Simulation summary

According to DFT-PBEsol, the BaPtAl2(001) surface (space group Cmcm) (7.3-Å-thick slab) has a calculated energy gap of 0.00 eV. At the DFT-r2SCAN level, a Ge dopant on an As site (site 4 of 4) in GaAl4PAs4 (space group Cm) (1 of 16 replaced) shows a cell parameter a of 20.75 Å, a unit-cell parameter b of 3.977 Å, a cell length c of 5.651 Å, an avg. dopant–NN distance (4 neighbors) of 2.441 Å and a lattice volume change on a per-atom basis of 0.295 %. At the DFT-PBEsol level, a neutral S-on-Ag antisite in RbAgZnS2 (space group Cmme) (40-atom cell, from the pure elements) shows a formation enthalpy of 0.85 eV. Experimentally, Ge2SSe (alloy, Pnma) has a band gap of 1.28 eV (optical absorption). According to PBE0@PBE, Ge2SSe (space group Pmc2_1) has a calculated energy gap of 1.93 eV. At the DFT-PBEsol level, a neutral Rb vacancy in RbGeBr2I (space group P21/m) (30-atom cell) shows a net spin magnetic moment per cell of 0.999 μ_B and a max. atomic spin moment m_s of 0.130 μ_B. According to DFT-HSE06, a neutral P-site vacancy (site 1 of 2) in Rb2P3 (space group Fmmm) (30-atom host supercell) has a calculated highest occupied to lowest unoccupied eigenvalue gap of 0.722 eV, a net spin magnetic moment per cell of 1 μ_B and a max. atomic spin moment m_s of 0.136 μ_B. At the DFT-r2SCAN level, BaSbAs (space group P2_1/m) shows a cell parameter a of 4.684 Å, a unit-cell parameter b of 4.323 Å and a cell length c of 9.932 Å. At the SevenNet-l3i5+D3(BJ) (machine-learned potential) level, the KZrSe2F(010) surface (space group P2_1/m) (5.7-Å-thick slab) shows an E_surf of 0.65 J/m2. At the HSE06+D3(BJ) level, a 2D form of HfSTe (space group P3m1) (2-layer stack) shows a calculated energy gap of 0.42 eV. At the DFT-r2SCAN level, H4NI (space group P4/nmm) shows a calculated energy gap of 4.26 eV. According to DFT-r2SCAN, a Nb dopant on a Ta site (next to 6 Se) in Ta2W2Se7Te (space group Pm) (25% Nb doping) has a density of states within about 0.4 eV of the Fermi energy of 0.424 states/eV per atom. According to HISS, a slab cut parallel to the (110) plane of RbScO2 (thickness t ≈ 10 Å (ordered-cell indices)) has an E_vac − E_CBM of 1.13 eV. At the PBEsol+D3 level, the SrGaAlSe4(101) surface (space group P4/nbm) (4.8-Å-thick slab) shows an ionization energy of 5.41 eV. At the DFT-r2SCAN level, LaSnSe (space group P4/nmm) shows a V/N of 28.6 Å^3/atom. At the AM05 level, MgHf4N5 (space group I4/m) shows a density of states within about 0.4 eV of the Fermi energy of 0.200 states/eV per atom. At the HSE06+D3(BJ) level, a neutral native Hf interstitial in Hf3ZrSe3Te5 (space group P3m1) (48-site supercell, all Δμ = 0 relative to the elemental phases) (remark: doubtful: it includes the strain energy of another functional's geometry) shows a formation enthalpy of -0.52 eV. At the HSEsol level, Ni substituting for Pd (4-fold site) in Pd2Si (space group P31m) (1 in 18) shows a density of states within about 0.4 eV of the Fermi energy of 0.172 states/eV per atom. At the N12 level, the Cd4HgS4Se(11-20) surface (space group R3m) (8.3-Å-thick slab) (remark: doubtful: it includes the strain energy of another functional's geometry) shows an E_surf of 0.26 J/m2. According to r2SCAN+D3(BJ)-ATM, a neutral Cs vacancy in Cs2ReFBr5 (space group I4mm) (36-atom cell) (remark: not the ground state) has a calculated maximum gap around the Fermi energy of 1.427 eV and a calculated highest occupied to lowest unoccupied eigenvalue gap of 0.000 eV. According to DFT-r2SCAN, an Au dopant on a Ni site (13-fold site) in Fe3Co4Pt3Ni2 (space group Pm) (1 of 6 replaced) has a cell parameter a of 6.470 Å, a unit-cell parameter b of 2.811 Å, a cell length c of 8.454 Å, an avg. dopant–NN distance (13 neighbors) of 2.721 Å and a lattice volume change on a per-atom basis of 1.764 %. According to DFT (LDA), a Te dopant on a P site (4-fold site) in LiP (space group P2_1/c) (1 of 32 replaced) (remark: doubtful: it includes the strain energy of another functional's geometry) has an energy of substitution of 1.28 eV. At the N12 level, a Pd dopant on a Ge site in alpha-cristobalite GeO2 (1 of 8 replaced) shows a net spin magnetic moment per cell of 2 μ_B and a max. atomic spin moment m_s of 0.696 μ_B. According to PET-MAD-S 1.6 (machine-learned potential), the Ge3Si2C(11-20) surface (space group P3m1) (9.2-Å-thick slab) has an E_surf of 0.61 J/m2. At the DFT-r2SCAN level, the Rh3Cu7(110) surface (space group C2/m) (10.5-Å-thick slab) shows an electron work function of 4.72 eV.